Calculated properties

Compound, Symmetry, System, Theory, Remark, Cell volume per atom [Å³ per atom], measured
MnGe, "P6/mmm, hexagonal", -, PET-OMat-S (machine-learned potential), -, 15.0, -
Ta₂Zr₂Ru, "I4/mmm, tetragonal", -, PBEsol, -, 18.5, -
TaHf₄VC₃, "P3m1, trigonal", -, PBEsol, -, 14.6, -
SrPbO₃, "C2/m, monoclinic", -, vdW-DF, -, 18.2, SrPbO3 (Pnma): volume 14.54 Å³/atom (diffraction)
Cu3TaS3Te, R3m, -, BEEF-vdW, -, 23.1, -
MgLuY, "I4mm, tetragonal", -, PBEsol, -, 27.0, -
KAuS, Pnma, -, PBEsol, -, 30.6, KAuS (Cmcm): volume 26.89 Å³/atom (diffraction)
Cr₃VCN, "Imm2, orthorhombic", -, MACE-MPA-0 (machine-learned potential), -, 10.1, -
BiTeI, "P3m1, trigonal", -, rVV10, -, 39.1, -
TiCr₅, "C2/m, monoclinic", -1.6% biaxial strain parallel to (010), r²SCAN, -, 11.8, -
ordered CaAuAs₀.₅P₀.₅, "P3m1, trigonal", -, PET-MAD-S 1.6 (machine-learned potential), doubtful, 21.7, -
chalcopyrite ZnSiN₂, -, +0.5% biaxial strain parallel to (001), r²SCAN, -, 10.3, -
CdP₂O₆, "P3̄1m, trigonal", -, r²SCAN+D4, -, 9.6, "CdP2O6 (C2/c): volume 13.41 Å³/atom (296 K, diffraction)"
Mg₂BeHgTe₄, "P4̄2m, tetragonal", -, MACE-MPA-0 (machine-learned potential), -, 31.9, -
Mg4SSeTe2, R3m, -, r²SCAN, -, 28.9, -
ordered Mg₀.₂₅Zn₀.₇₅O, "R3̄m, rhombohedral", 4 GPa, rigid-ion Morse (force field), -, 9.0, -
wurtzite InP, P63mc, -, PBEsol+D3, -, 25.4, InP (F-43m): volume 25.03 Å³/atom (diffraction)
Sr2Ga3Ge, Pmm2, -, r²SCAN+D3(BJ), -, 24.7, -
SnHg4Se2Te3, R3m, -, HSE06, -, 26.8, -
PdNb₂Te₆, "C2/m, monoclinic", -, optB88-vdW, -, 28.8, -
Sr₂Ru₂NiIrAs₄, "C222, orthorhombic", -1.2% biaxial strain parallel to (010), rev-vdW-DF2, -, 19.7, -
CdGa4Sb4Se, R3m, -, HISS, -, 28.4, -
VWMo₂Si₈, "Pmmm, orthorhombic", -, HSEsol, -, 12.9, -
TiZrCu2, P4mm, -, r²SCAN, -, 15.7, -